BaB2HfO6 (space group R-3, no. 148), Bi incorporated on the Hf sublattice, substituted fraction x = 1/4
functional: vdW-DF2
theoretical widest gap in the density of states around EF: 4.007 eV
theoretical HOMO-LUMO gap: 0.167 eV

MgZnO2 (space group P-421m), neutral Mg vacancy (site 2 of 2), 32-atom cell
functional: DD-RSH-CAM
remark: doubtful
theoretical widest gap in the density of states around EF: 2.843 eV
expt.: MgZnO2 (alloy, P63mc): band gap 4.5 eV (film)

tetragonal Rb2KInF6, Pb incorporated on the In sublattice, substituted fraction x = 1/4
functional: HSE06
theoretical widest gap in the density of states around EF: 3.276 eV
theoretical HOMO-LUMO gap: 1.468 eV
M_tot per cell: 1 Bohr magnetons
maximum local spin moment: 0.253 Bohr magnetons

YInSe3 (space group R3m, no. 160)
functional: PBE0
theoretical widest gap in the density of states around EF: 2.178 eV
theoretical HOMO-LUMO gap: 2.178 eV

chalcopyrite ZnSnP2 (space group I-42d, no. 122)
functional: HSE06
theoretical widest gap in the density of states around EF: 1.727 eV
theoretical HOMO-LUMO gap: 1.727 eV
expt.: band gap 1.66 eV (298 K, direct)

ordered Mg0.5Zn1.5SnO4 (space group C2/m, no. 12), F incorporated on the O sublattice (next to 1 Mg, 2 Sn and 1 Zn), substituted fraction x = 1/16
functional: HSE06
theoretical widest gap in the density of states around EF: 2.456 eV
theoretical HOMO-LUMO gap: 0.000 eV

P2Se (space group P21/m)
functional: rev-vdW-DF2
theoretical widest gap in the density of states around EF: 0.219 eV
theoretical HOMO-LUMO gap: 0.219 eV

LaY3Sc4O12 (space group Pm, no. 6), Ti incorporated on the Sc sublattice (site 1 of 2), substituted fraction x = 1/8
functional: r2SCAN
theoretical widest gap in the density of states around EF: 3.423 eV
theoretical HOMO-LUMO gap: 0.695 eV